At the DFT-LDA level, CdCl2-type NiI$_2$ (space group R$\bar{3}$m, no. 166) (remark: not the ground state) shows a maximum site-projected spin moment of 1.133 Bohr magnetons. In the lab, NiI2 (R-3m) shows an ordered moment of 1.6 μB (for Ni, at 4.2 K).